{"formula": "Rb2PtCr2Se4", "sg": "Fmmm", "xc": "r²SCAN+rVV10", "crystallographic density D_x [g/cm^3]": 5.44, "energy above the lowest-energy combination of other phases [meV atom⁻¹]": 97, "cohesive energy [eV/atom]": 3.80}
{"formula": "InCr2BS6", "sg": "C2/m", "xc": "r²SCAN+rVV10", "crystallographic density D_x [g/cm^3]": 3.73, "energy above the lowest-energy combination of other phases [meV atom⁻¹]": 65, "cohesive energy [eV/atom]": 4.27}
{"formula": "ThMn3Al2", "sg": "P6/mmm", "xc": "r²SCAN", "crystallographic density D_x [g/cm^3]": 6.82, "energy above the lowest-energy combination of other phases [meV atom⁻¹]": 47, "cohesive energy [eV/atom]": 4.05, "electronic DOS g(E_F) [per eV per atom]": 0.77}
{"formula": "orthorhombic MnP", "sg": "Pnma", "xc": "r²SCAN", "E_f [eV/atom]": -0.56, "experiment": "formation enthalpy = -113 kJ/mol, or -0.586 eV/atom"}
{"formula": "Co5Al2Te3", "sg": "P-3m1", "xc": "r²SCAN+rVV10", "average volume per atom [Å3/atom]": 20.9}
{"formula": "V3Mn6AlSi2", "sg": "Immm", "xc": "r²SCAN", "bulk modulus [GPa]": 111}
{"formula": "Mn2Ir", "sg": "I4/mmm", "xc": "r²SCAN", "μ_0M (r2SCAN) [T]": 0.00}
{"formula": "CoPt2Te4", "sg": "C2/m", "case": "NM calculation", "xc": "r²SCAN+rVV10", "E_f [eV/atom]": -0.21}
{"formula": "SnGeSiS6", "sg": "P1", "xc": "r²SCAN+rVV10", "crystallographic density D_x [g/cm^3]": 3.30, "energy above the lowest-energy combination of other phases [meV atom⁻¹]": 10, "cohesive energy [eV/atom]": 3.97}
{"formula": "ScAsO4 (scandium arsenate)", "sg": "I41/a", "xc": "r²SCAN", "E_f [eV/atom]": -2.46}
{"formula": "Rb3SeS2", "sg": "Immm", "xc": "r²SCAN+rVV10", "G [GPa]": 5, "elastic modulus (E) [GPa]": 13}
{"formula": "BaIn2BiSb", "sg": "R-3m", "case": "(01-18) face", "xc": "r²SCAN+rVV10", "E_surf [J m-2]": 0.41}
{"formula": "TiTaCr", "sg": "Cmcm", "xc": "r²SCAN", "E_f [eV/atom]": 0.07}
{"formula": "La3ScGe3", "sg": "Cmce", "xc": "r²SCAN", "E_f [eV/atom]": -0.91}
{"formula": "ZnTe (zinc telluride)", "sg": "P6422", "xc": "HSE06+D3", "calculated band gap E_g [eV]": 1.53, "experiment": "ZnTe (F-43m): band gap = 2.26 eV"}
{"formula": "Zn3O2S", "sg": "Pmc21", "xc": "r²SCAN+rVV10", "calculated lowest direct bandgap [eV]": 1.63}
{"formula": "Y2TiAl", "sg": "Immm", "xc": "r²SCAN", "remark": "the magnetic order is undecided", "net magnetization [Bohr magnetons per atom]": 0.20}
{"formula": "TiO2", "sg": "P42/nnm", "xc": "r²SCAN", "bulk modulus [GPa]": 70, "experiment": "TiO2 (rutile, P42/mnm): bulk modulus = 211 GPa"}
{"formula": "Ti3Ru10B6", "sg": "P3m1", "case": "NM calculation", "xc": "r²SCAN", "E_f [eV/atom]": -0.35}
{"formula": "SrCuGaP2", "sg": "P21/c", "xc": "r²SCAN", "net magnetization [Bohr magnetons per atom]": 0.00}
{"formula": "InSn3Sb", "sg": "Imma", "xc": "r²SCAN+rVV10", "G [GPa]": 20, "elastic modulus (E) [GPa]": 52}
{"formula": "KSnN", "sg": "P63mc", "xc": "r²SCAN", "crystallographic density D_x [g/cm^3]": 4.62, "cohesive energy [eV/atom]": 3.08}
{"formula": "Cs5CBr4", "sg": "P-1", "xc": "diffusion Monte Carlo on cohesion (with LDA's fixed nodes, against r²SCAN)", "cohesive energy correction ΔE_coh from diffusion quantum Monte Carlo [eV/atom]": 0.11}
{"formula": "Ca3LaMn2Ge2O12", "sg": "P-1", "xc": "r²SCAN", "highest magnetic moment on any atom [μB]": 3.24, "spontaneous magnetization [T]": 0.38, "magnitude of the spin polarization at the Fermi level [%]": 100, "ferromagnetic stabilization energy relative to the lowest competing magnetic order [meV per magnetic atom]": 5}
{"formula": "LaNbSe4", "sg": "P2/c", "xc": "r²SCAN+rVV10", "calculated band gap E_g [eV]": 0.72}
{"formula": "HgBrF2", "sg": "P21/c", "case": "start: r²SCAN", "xc": "derived from DFT (r²SCAN)", "band gap of the r2SCAN starting point for G0W0 [eV]": 1.00}
{"formula": "CrNiAg2", "sg": "P4mm", "xc": "r²SCAN", "remark": "the magnetic order is undecided", "net magnetization [Bohr magnetons per atom]": 0.15}
{"formula": "CuTiTeO5", "sg": "P-1", "xc": "r²SCAN+rVV10", "average volume per atom [Å3/atom]": 12.0}
{"formula": "Ni2Sb2Te5", "sg": "P3", "xc": "r²SCAN+rVV10", "net magnetization [Bohr magnetons per atom]": 0.00}
{"formula": "Co2VO4", "sg": "Pmn21", "xc": "r²SCAN+U", "average volume per atom [Å3/atom]": 10.6}
{"formula": "KBaFe3CoAs4", "sg": "Ccc2", "xc": "r²SCAN", "average volume per atom [Å3/atom]": 21.1}
{"formula": "Sr2YAlO5", "sg": "P21/c", "xc": "r²SCAN", "crystallographic density D_x [g/cm^3]": 4.66, "energy above the lowest-energy combination of other phases [meV atom⁻¹]": 5, "cohesive energy [eV/atom]": 6.21}